Calculated properties

| crystal | space group | system | theory | remark | result | observed |
|---|---|---|---|---|---|---|
| MoSSe | Imm2, no. 44 | atomically thin sheet, 1 layer thick | optB88-vdW | - | valence band maximum below the vacuum level 5.80 eV | - |
| Ga4TeSe3 | P3m1, no. 156 | point defect Cl_Te, sublattice concentration 1/4 | PBE+D3(BJ) | - | lattice constant a 3.834 angstrom; c 16.07 angstrom; mean dopant-site bond length (CN = 3) 2.566 angstrom; change in average atomic volume -1.174 % | - |
| TiCrN2 | P4/mmm | - | DFT-LDA | doubtful: it includes the strain energy of another functional's geometry | ΔHf -1.37 eV/atom | - |
| WO3 | Pm-3m | neutral H interstitial, 32-atom cell | PBEsol+U | - | total magnetic moment per cell 0.958 Bohr magnetons; highest spin magnetic moment among all atomic sites 0.814 Bohr magnetons | - |
| GeSSe | P3m1 | sheet, 2 layers | SCAN | doubtful | electron affinity (EA) 5.57 eV | - |
| SnGe2O6 | C2, no. 5 | - | GGA-PBE | - | electron band mass 0.41 m₀ | - |
| LaAlGe | I41md | (110) surface, 4.6 Å film | GGA-PBE | - | surface energy γ 0.93 J/m2 | - |
| In2GaAs3 | Imm2 | - | GGA-PBEsol | - | lattice constant a 4.202 angstrom; unit cell dimension b 12.61 angstrom; c 5.953 angstrom; theoretical density 5.516 g/cm3; avg. NN distance rNN 2.521 angstrom; minimum atomic pair distance r_min 2.463 angstrom | - |
| rock-salt CsCl | - | neutral point defect V_Cl, Cs-rich limit, 32-atom supercell | r2SCAN meta-GGA | - | E_f 0.21 eV | - |
| TiGeSi | F222, no. 22 | point defect Zn_Ge, sublattice concentration 1/12 | r2SCAN+D3(BJ)-ATM | doubtful: it includes the strain energy of another functional's geometry | substitutional energy 0.62 eV | - |
| beta-PbF2(111) surface | - | film thickness 3.4 Å | MACE-MPA-0 (machine-learned potential) | - | surface energy γ 0.31 J/m2 | - |
| W2Se3Te | C2/m, no. 12 | atomically thin sheet, 2 monolayers | HSE06@PBE | - | electron affinity (EA) 3.11 eV | - |
| LiC(100) surface | Immm, no. 71 | film thickness 10.9 Å | LAK | - | computed band gap 3.84 eV | - |
| HfGeO4 | Cmmm | (100) surface, 6.5 Å film | r2SCAN meta-GGA | - | surface energy γ 0.92 J/m2 | - |
| WSn2(0001) surface | P6222, no. 180 | film thickness 15.0 Å | HSE06 hybrid DFT | - | work function φ 4.20 eV | - |
| 2H-WSSe | P63mc, no. 186 | atomically thin sheet, 2 monolayers | DFT-LDA | - | electron band mass 0.28 m₀ | - |
| TiIrSi2(010) surface | Pmc21, no. 26 | film thickness 14.0 Å | GGA-PBE | - | work function φ 4.68 eV | - |
| BN | Fmm2, no. 42 | atomically thin sheet, 1 layer thick | HSE06@PBE | - | computed band gap 5.65 eV | BN (hexagonal, trilayer, P63/mmc): band gap = 6.2 eV (few layers, doped, 3 layers, 4.7 K, scanning tunnelling spectroscopy) |
| Sn2S2SeTe | P3m1, no. 156 | neutral point defect V_Sn (next to 3 S and 3 Te), 24-atom host supercell, chemical potentials taken from the elemental phases | DFT-LDA | doubtful: it includes the strain energy of another functional's geometry | E_f 2.06 eV | - |
| ZrTaNb2N4 | P3m1 | (11-20) surface, 4.5 Å film | PET-MAD-S 1.6 (machine-learned potential) | - | surface energy γ 2.66 J/m2 | - |
| CrNi3 | P-6m2, no. 187 | - | SevenNet-l3i5 (machine-learned potential) | - | ΔHf 0.01 eV/atom | - |
| spinel CuCo2S4 | - | - | PET-OMat-S (machine-learned potential) | - | volume 15.2 Å3/atom | volume = 15.14 Å³/atom (diffraction) |
| TiSiC2 | P3m1, no. 156 | - | GGA-PBEsol | - | frequency of the lowest Γ-point optical mode (negative values denote imaginary frequencies) 201.2 cm-1 | - |
| Si2CGe | Cm | (010) surface, 5.2 Å film | GGA-PBE | - | average DOS within approximately ±0.2 eV of the Fermi level 0.414 states/eV per atom | - |
| MgZnO2 | R-3m, no. 166 | - | GGA-PBEsol | - | lattice constant a 3.006 angstrom; c 14.61 angstrom | - |
| ScVSe2Te2 | P-6m2 | Bi substituting for Se, 1 in 8 | DFT-LDA | doubtful: it includes the strain energy of another functional's geometry | substitutional energy 1.56 eV | - |
| Cs2SrV4O12 | P4/mmm, no. 123 | point defect F_O (2-fold site), x_F = 4.17% | GGA-PBE | - | total magnetic moment per cell 1 Bohr magnetons; highest spin magnetic moment among all atomic sites 0.256 Bohr magnetons | - |
| GaAlO3 | R3, no. 146 | neutral point defect O_i, 40-atom host supercell, chemical potentials taken from the elemental phases | r2SCAN meta-GGA | doubtful: it includes the strain energy of another functional's geometry | E_f 2.32 eV | - |
| KRbAu2(110) surface | Fm-3m, no. 225 | film thickness 11.6 Å | HSE06 hybrid DFT | - | valence band maximum below the vacuum level 3.45 eV | - |
| α-ZrSi(001) surface | Pnma, no. 62 | film thickness 10.6 Å | DFT-LDA | - | work function φ 4.11 eV | - |
| VW(010) surface | Cmmm, no. 65 | film thickness 8.8 Å | DFT-LDA | doubtful: it includes the strain energy of another functional's geometry | surface energy γ 3.24 J/m2 | - |
| WAu | Pm-3m, no. 221 | - | GGA-PBEsol | doubtful | theoretical density 19.27 g/cm3 | - |